{"compound": "Mg₂NiPd", "space_group": "Fm3̄m", "method": "DFT (PBEsol)", "remark": "without LO-TO splitting", "highest Γ-point phonon frequency [cm⁻¹]": 309}
{"compound": "Cd₃SSeTe", "space_group": "Cm", "method": "SevenNet-0 (machine-learned potential)", "remark": "without LO-TO splitting", "highest Γ-point phonon frequency [cm⁻¹]": 230}
{"compound": "ordered Sc₀.₅In₀.₅N", "space_group": "P3m1", "method": "PET-OMat-S (machine-learned potential)", "remark": "without LO-TO splitting", "highest Γ-point phonon frequency [cm⁻¹]": 556}
{"compound": "K₃ScCl₆", "space_group": "R3̄", "system": "[0001] axis strained uniaxially by +0.8%", "method": "r2SCAN meta-GGA", "remark": "without LO-TO splitting", "highest Γ-point phonon frequency [cm⁻¹]": 286}
{"compound": "ferroelectric LN", "system": "[0001] axis strained uniaxially by +1.2%", "observed": "unstrained LiNbO3 (R-3): highest zone-centre phonon 738 cm⁻¹ (powder, Raman scattering)", "method": "r2SCAN meta-GGA", "remark": "without LO-TO splitting", "highest Γ-point phonon frequency [cm⁻¹]": 886}
{"compound": "YMoGe", "space_group": "P4/nmm", "method": "r2SCAN meta-GGA", "remark": "without LO-TO splitting", "highest Γ-point phonon frequency [cm⁻¹]": 253}
{"compound": "ordered Sn₀.₅Ge₀.₅S₂", "space_group": "I4̄", "method": "r2SCAN meta-GGA", "remark": "without LO-TO splitting", "highest Γ-point phonon frequency [cm⁻¹]": 392}
{"compound": "SiO₂ (silicon dioxide)", "space_group": "P6₃22", "system": "[0001] axis strained uniaxially by +1.6%", "observed": "unstrained SiO2 (rutile (stishovite), P42/mnm): highest zone-centre phonon 967 cm⁻¹ (Raman scattering)", "method": "HSE06 hybrid DFT", "remark": "without LO-TO splitting", "highest Γ-point phonon frequency [cm⁻¹]": 1233}
{"compound": "Ga3InAs2Sb2", "space_group": "Pmm2", "method": "LDA+SOC", "remark": "without LO-TO splitting", "highest Γ-point phonon frequency [cm⁻¹]": 244}
{"compound": "In4GaP4Sb", "space_group": "Imm2", "system": "at 4.5 GPa", "method": "GFN1-xTB (tight binding)", "remark": "without LO-TO splitting", "highest Γ-point phonon frequency [cm⁻¹]": 389}
{"compound": "NbAg₄", "space_group": "I4/m", "method": "r2SCAN meta-GGA", "remark": "without LO-TO splitting", "highest Γ-point phonon frequency [cm⁻¹]": 180}
{"compound": "Mg₂Cd₂STe₃", "space_group": "Cm", "method": "PET-OMAD-S (machine-learned potential)", "remark": "without LO-TO splitting", "highest Γ-point phonon frequency [cm⁻¹]": 287}
{"compound": "SrO", "space_group": "P63/mmc", "observed": "SrO (Fm-3m): highest zone-centre phonon 224.2 cm⁻¹ (TO mode)", "method": "DFT-LDA", "remark": "without LO-TO splitting", "highest Γ-point phonon frequency [cm⁻¹]": 333}
{"compound": "TaN", "space_group": "P-62m", "system": "+0.8% biaxial strain in the (0001) plane", "method": "DFT (PBEsol)", "remark": "without LO-TO splitting", "highest Γ-point phonon frequency [cm⁻¹]": 685}
{"compound": "ordered Sc₂In₀.₅Al₀.₅", "space_group": "P6̄m2", "method": "DFT (PBEsol)", "remark": "without LO-TO splitting", "highest Γ-point phonon frequency [cm⁻¹]": 285}
{"compound": "Rb₂NaInF₆", "space_group": "I4/m", "method": "SevenNet-l3i5 (machine-learned potential)", "remark": "without LO-TO splitting", "highest Γ-point phonon frequency [cm⁻¹]": 473}
{"compound": "ScNb₂Mg", "space_group": "P4/mmm", "method": "HISS", "remark": "without LO-TO splitting", "highest Γ-point phonon frequency [cm⁻¹]": 327}
{"compound": "Ag₅Pb", "space_group": "R32", "method": "SevenNet-0 (machine-learned potential)", "remark": "without LO-TO splitting", "highest Γ-point phonon frequency [cm⁻¹]": 135}
{"compound": "CdTe (cadmium telluride)", "system": "+1.6% strain along the [110] axis, no transverse cell relaxation", "observed": "unstrained CdTe (F-43m): highest zone-centre phonon 141 cm⁻¹ (Raman scattering)", "method": "r2SCAN meta-GGA", "remark": "without LO-TO splitting", "highest Γ-point phonon frequency [cm⁻¹]": 133}
{"compound": "Pb₂ZnSnTe₄", "space_group": "P4mm", "method": "DFT (PBEsol)", "remark": "without LO-TO splitting", "highest Γ-point phonon frequency [cm⁻¹]": 136}
{"compound": "rock-salt BaO", "space_group": "Fm-3m", "system": "at 8 GPa", "observed": "BaO (Fm-3m) at ambient pressure: highest zone-centre phonon 146 cm⁻¹ (infrared TO mode)", "method": "r2SCAN meta-GGA", "remark": "without LO-TO splitting", "highest Γ-point phonon frequency [cm⁻¹]": 148}
{"compound": "ZrMoSi₄C₆", "space_group": "Pmm2", "method": "DFT (PBEsol)", "remark": "without LO-TO splitting", "highest Γ-point phonon frequency [cm⁻¹]": 845}
{"compound": "Ir₅RhSi₄", "space_group": "C2/m", "system": "+3.6% (001) biaxial strain, out-of-plane dimension fixed", "method": "r2SCAN meta-GGA", "remark": "without LO-TO splitting", "highest Γ-point phonon frequency [cm⁻¹]": 423}
{"compound": "RbCaH₂F", "space_group": "P4/mmm", "system": "[100] axis strained uniaxially by +1.6%", "method": "r²SCAN+D4", "remark": "without LO-TO splitting", "highest Γ-point phonon frequency [cm⁻¹]": 1168}